Simulation summary

| Compound | Space group | System | Functional | Result | experiment |
|---|---|---|---|---|---|
| ThPd | Pnma | - | PBEsol | atomic volume 23.5 Å³ per atom | volume 24.25 Å³/atom (diffraction) |
| Cu₂CdSnO₄ | P-3m1 | at 1 GPa | MS2 | computed band gap 0.00 eV | - |